Simulation summary

| compound | symmetry | system | measured | theory | remark | result |
|---|---|---|---|---|---|---|
| ordered WSe$_{1.5}$Te$_{0.5}$ | P3m1 | - | - | r²SCAN | - | average electron effective mass 0.49 m0 |
| GaAlS$_{3}$ | Cm | - | - | MACE-MPA-0 (machine-learned potential) | - | bulk modulus 73 GPa |
| cubic SbNa3 | Fm-3m | - | SbNa3 (P63/mmc): volume 29.48 Å³/atom (diffraction) | SevenNet-l3i5 (machine-learned potential) | - | atomic volume 27 A^3/atom |
| SnSi7 | Amm2 | - | - | GFN1-xTB (tight binding) | - | lowest optical phonon frequency at Γ (imaginary shown as negative) 45.95 cm⁻¹ |
| PbNbO$_{3}$ | Pm$\bar{3}$m | - | - | PET-OMat-S (machine-learned potential) | without LO-TO splitting | highest optical phonon frequency at Γ 518 cm⁻¹ |
| GeSi3 | P3m1 | +1.6% uniaxial strain along [0001], other dimensions held | - | Tersoff (force field) | - | lowest optical phonon frequency at Γ (imaginary shown as negative) 147.0 cm⁻¹ |
| CoAl3 | Pm-3m | +1.5% uniaxial strain along [111] | - | GGA-PBEsol | - | density of electronic states g(E) within roughly 0.2 eV on either side of the Fermi level 0.374 states/eV per atom; ⟨v$_{F}$⟩ 5.458 10⁵ m/s; E$_{strain}$ 1.578 meV atom⁻¹ |
| zinc metasilicate | C2/m | [010] axis strained by +3%, remaining dimensions unchanged | - | GGA-PBE | - | calculated E$_{gap}$ 2.6 eV |
| cubic SrTiO3 | Pm-3m | -1% biaxial strain in the (001) plane | unstrained SrTiO3 (cubic perovskite, Pm-3m): highest zone-centre phonon 546.1 cm⁻¹ (single crystal, 300 K, FTIR reflectivity) | GGA-PBE | without LO-TO splitting | highest optical phonon frequency at Γ 530 cm⁻¹ |
| ordered WS$_{0.75}$Se$_{1.25}$ | P3m1 | under uniaxial strain of +2.25% in the [0001] direction | - | GFN1-xTB (tight binding) | doubtful | orientationally averaged effective hole mass (harmonic average) 1.232 m0 |
| ordered Sn$_{0.5}$Si$_{0.5}$O$_{2}$ | I$\bar{4}$m2 | - | - | GW (G0W0@PBE) | - | calculated E$_{gap}$ 4.1 eV |
| Sr$_{2}$CoMnO$_{5}$ | P4/mmm | under uniaxial strain of +2.4% in the [001] direction | - | BLYP | - | calculated E$_{gap}$ 0.0 eV |
| α-titanium | - | - | - | DFT-LDA | - | density of electronic states g(E) within roughly 0.2 eV on either side of the Fermi level 1.159 states/eV per atom; ⟨v$_{F}$⟩ 2.647 10⁵ m/s |
| B4 magnesium oxide | - | at the lattice parameters of ZnO | - | PW91 | - | orientationally averaged effective hole mass (harmonic average) 1.020 m0 |
| tin monosulfide | - | 2D slab, in-plane strain: +1.5%, biaxial | - | HSE03 | - | ionization energy 4.8 eV |
| ordered Mg$_{0.5}$Zn$_{0.5}$O | P3m1 | P3m1 configuration, 50% heteroatomic pairs | - | GGA-PBE | - | unit cell dimension a 3.300 Å; c-axis length 15.62 Å; theoretical density 4.114 g/cm³; mean nearest-neighbor separation 1.996 Å |
| ZrNbSiGe | Pmm2 | - | - | PET-OMAD-S (machine-learned potential) | - | atomic volume 17 A^3/atom |
| SnGeSi | P3m1 | -1.2% uniaxial strain along [0001] | - | optB88-vdW | - | calculated E$_{gap}$ 0.0 eV |
| ordered CsSnCl$_{1.5}$Br$_{1.5}$ | Cm | - | - | MACE-MPA-0 (machine-learned potential) | - | heat of formation -1.5 eV atom⁻¹ |
| cubic perovskite RbMgF3 | Pm-3m | - | - | PW91 | - | calculated E$_{g}$ (direct) 7.378 eV |
| Ga2S2Te | I41md | +1.2% biaxial strain in the (001) plane | - | GGA-PBEsol | - | lowest optical phonon frequency at Γ (imaginary shown as negative) 45.04 cm⁻¹; ⟨ε$_{∞}$⟩ 6.729; mean long-wavelength refractive index 2.594; double refraction (n$_{e}$ − n$_{o}$) -0.103 |
| barium carbide | C2/c | - | - | HSE06@PBE | - | calculated E$_{g}$ (direct) 3.384 eV |
| BiScSeTe2 | - | sheet | - | AM05 | - | E$_{vac}$ − E$_{CBM}$ 4.7 eV |
| sodium hexafluoroantimonate | Fm$\bar{3}$m | under uniaxial strain of +1.6% in the [110] direction | - | r²SCAN | - | average electron effective mass 0.95 m0 |